First-principles data

1. BiInSe3, sheet, +3.6% uniaxial strain in its plane, at right angles to a shortest lattice vector, other dimensions held: SevenNet-0 (machine-learned potential) energy relative to the unstrained cell 6.667 meV/atom, uniaxial stress, positive in tension 1.948 N/m
2. cubic perovskite KNbO₃: HSE06 hybrid DFT theoretical band gap 2.8 eV
3. TaSiC₂ (P3m1, #156), P3m1 site ordering, fraction of unlike pairs = 25%: PET-OMat-S (machine-learned potential) volume 12 Å³/atom
4. LaCuOS (P4/nmm, #129), +1.5% [110] uniaxial strain: r2SCAN meta-GGA theoretical band gap 1.9 eV; vs observed: unstrained LaCuOS (ZrCuSiAs type, P4/nmm): band gap 3.1 eV
5. ZrSnTe₄ (P2/m, #10): PBE+D3(BJ) volume 30 Å³/atom
6. 2H-WTe₂ (P6₃/mmc, #194): rev-vdW-DF2 bulk modulus 40 GPa
7. SrHf7 (Pmm2): SevenNet-0 (machine-learned potential) (remark: doubtful: it relaxed to a cell whose proportions differ from the given one's by over 8%) bulk modulus 81 GPa
8. Na₂CuF₄ (P2₁/c, #14), +2% [010] uniaxial strain: DFT (PBE) largest spin moment on one atom 0.710 μB, energy relative to the unstrained cell 0.546 meV/atom, uniaxial stress, positive in tension 0.861 GPa
9. MgCdSSe (P3m1, #156), -1.6% isotropic strain within the (10-10) plane: DFT (PBE) lowest optical phonon at the zone centre (negative if imaginary) 55.23 cm⁻¹, mean electronic relative permittivity 5.449, long-wavelength refractive index (mean over directions) 2.334
10. HfZr₂N₃ (Cm, #8), +1.2% [001] uniaxial strain: r2SCAN meta-GGA volume 12 Å³/atom
11. Al8P3As5 (Amm2): PET-OMat-S (machine-learned potential) shear modulus (Hill average) 41.73 GPa, Young's modulus (Hill average) 105.0 GPa, Poisson's ratio (Hill average) 0.258, Vickers hardness (empirical estimate) 6.302 GPa, longitudinal speed of sound in a polycrystal 6.367 km/s, transverse speed of sound in a polycrystal 3.638 km/s
12. AgCu₅I₆ (Pm, #6), +0.75% [010] uniaxial strain: DFT (PBE) hole mass (harmonic mean over directions) 0.438 m_e, energy relative to the unstrained cell 0.179 meV/atom, uniaxial stress, positive in tension 0.271 GPa
13. tetragonal BiOCl (P4/nmm, #129), at 4 GPa: HSE06@PBE theoretical smallest direct gap 4.082 eV; vs observed: BiOCl (P4/nmm) at ambient pressure: smallest direct gap 3.5 eV (298 K, optical absorption)
14. SnSi₉ (I-4m2, #119): DFT (PBE) density 2.832 g/cm³, mean distance to the nearest neighbour 2.401 Å, lattice constant a 3.943 Å, lattice constant c 28.02 Å, mean distance from the Sn site to its 4 nearest neighbours 2.559 Å
15. LaAlO₃ (I4/mcm, #140): HSEsol theoretical smallest direct gap 4.991 eV; vs observed: LaAlO3 (R-3c): band gap 5.6 eV (single crystal, optical measurement)
16. Hf₃Nb₃C₄ (P3m1, #156), at 2.5 GPa: DFT (PBEsol) density of states within about 0.2 eV of the Fermi level 0.493 states/eV per atom
17. simple cubic Bi: DFT (PBE) density of states within about 0.2 eV of the Fermi level 0.566 states/eV per atom, mean Fermi velocity 16.36 10⁵ m/s
18. H2ZnSO5 (P-1): r2SCAN meta-GGA longest distance from Zn to its first shell of neighbours 2.202 Å
19. Sn₂GeSi₃N₈ (Pm, #6): DFT (PBE) (remark: doubtful) hole mass (harmonic mean over directions) 2.161 m_e
20. Cs2LiVS4 (Fddd): DFT (PBE) theoretical band gap 1.6 eV
21. LuGdRu₂C₄ (Pmma, #51): PBE+U net moment 0.9 μB/atom
22. BN (Fm-3m, #225): r2SCAN meta-GGA theoretical band gap 1.3 eV; vs observed: BN (phase not stated): band gap 6.4 eV (300 K, indirect)
23. NbWS₂Se₂, nanosheet, biaxial in-plane strain ε = +0.8%: PET-MAD-S 1.6 (machine-learned potential) energy relative to the unstrained cell 1.570 meV/atom, mean in-plane stress, positive in tension 0.971 N/m
24. ZrTaTi₂Si₄ (Cmmm, #65), +1% [100] uniaxial strain: DFT (PBEsol) volume 15 Å³/atom